compound & space group & functional & remark & result & measured \\
\hline
CaCuLi$_{3}$Te$_{3}$ & #160 & HSE & - & theoretical least direct gap 2.68 eV & - \\
ZrNO4 & C2/m & r2SCAN+rVV10 & - & theoretical least direct gap 2.42 eV & - \\
Cu$_{3}$O$_{8}$P$_{2}$ & #2 & HSE & - & theoretical least direct gap 3.81 eV & - \\
ordered Mg$_{0.6}$Cd$_{0.4}$O & #11 & r²SCAN & - & theoretical least direct gap 2.37 eV & - \\
BeF$_{2}$ & #84 & r2SCAN0 & - & theoretical least direct gap 11.85 eV; density 1.72 g/cm³; energy above competing phases 12 meV/atom & BeF2 (amorphous): density = 1.986 g/cm³ (298 K) \\
CuLi$_{2}$O$_{2}$ & #12 & HSE & - & theoretical least direct gap 3.87 eV; density 3.99 g/cm³; energy above competing phases 36 meV/atom & CuLi2O2 (Immm): density = 3.68 g/cm³ (single crystal, X-ray diffraction) \\
Cu$_{2}$MnO$_{6}$Ti & #2 & r2SCAN+U & - & theoretical least direct gap 0.67 eV & - \\
Zn2Ni2O3(O2) & R-3m & r2SCAN+U & - & theoretical least direct gap 1.74 eV & - \\
BFeO$_{4}$Sr & #62 & r2SCAN+U+rVV10 & - & theoretical least direct gap 2.35 eV & - \\
S$_{7}$Te & #4 & HSE & - & theoretical least direct gap 2.75 eV & - \\
S$_{2}$TeZn$_{3}$ & #144 & HSE & - & theoretical least direct gap 2.45 eV; theoretical band gap with spin-orbit coupling 2.35 eV & - \\
BiMoSbSe$_{5}$ & #1 & r2SCAN+rVV10 & - & theoretical least direct gap 0.31 eV & - \\
Ba$_{4}$Bi$_{2}$Te & #122 & r²SCAN & - & theoretical least direct gap 1.26 eV & - \\
AgCaTe$_{2}$ & #5 & r²SCAN & - & theoretical least direct gap 0.66 eV & - \\
Ba2MgIrO6 & Fm-3m & HSE & - & theoretical least direct gap 1.79 eV; density 7.44 g/cm³; energy above competing phases -54 meV/atom & - \\
MoSe$_{3}$ & #19 & r2SCAN+rVV10 & - & theoretical least direct gap 1.48 eV & - \\
PbZrF8 & I-4m2 & HSE & - & theoretical least direct gap 4.49 eV & - \\
AuBiKRb & #11 & HSE & - & theoretical least direct gap 1.47 eV; theoretical band gap with spin-orbit coupling 1.20 eV & - \\
CdFrNdPo$_{2}$Te & #63 & HSE & 4f levels left out & theoretical least direct gap 1.75 eV; theoretical band gap with spin-orbit coupling 1.17 eV & - \\
O$_{3}$Y$_{2}$ & #178 & r²SCAN & - & theoretical least direct gap 3.72 eV & O3Y2 (cubic, Ia-3): band gap = 5.6 eV \\
GeO$_{6}$Sn$_{2}$ & #18 & r2SCAN+rVV10 & - & theoretical least direct gap 2.29 eV & - \\
GeO$_{2}$ & #14 & HSE & - & theoretical least direct gap 3.95 eV; density 6.34 g/cm³; energy above competing phases 31 meV/atom & GeO2 (amorphous): density = 3.67 g/cm³; GeO2 (rutile, P42/mnm): band gap = 4.68 eV (10 K, optical absorption) \\
BaBiIrLiO$_{6}$ & #8 & HSE & - & theoretical least direct gap 1.84 eV; density 7.65 g/cm³; energy above competing phases -1 meV/atom & - \\
CoCuO$_{4}$V & #74 & r2SCAN+U+rVV10 & - & theoretical least direct gap 1.33 eV & - \\
NaCuTe & F-43m & HSE & - & theoretical least direct gap 1.70 eV; theoretical band gap with spin-orbit coupling 1.46 eV & - \\
I$_{6}$Na$_{2}$Te & #163 & HSE & - & theoretical least direct gap 2.69 eV; theoretical band gap with spin-orbit coupling 2.15 eV & - \\
Al2WO6 & P-31m & HSE & - & theoretical least direct gap 4.27 eV; theoretical band gap with spin-orbit coupling 3.71 eV & - \\
K8MnGa7O16(OH)4 & P1 & HSE & - & theoretical least direct gap 1.67 eV; theoretical band gap with spin-orbit coupling 1.65 eV & - \\
rock-salt MgSe & Fm-3m & HSE & - & theoretical least direct gap 3.52 eV & MgSe (zinc blende, F-43m): band gap = 4.05 eV (300 K) \\
SrAgNbO4 & P1 & r²SCAN & - & theoretical least direct gap 0.36 eV & - \\
BCa$_{2}$FO$_{3}$ & #62 & HSE & - & theoretical least direct gap 6.09 eV & - \\
Ca3IrO6 & R-3 & HSE & - & theoretical least direct gap 2.25 eV & - \\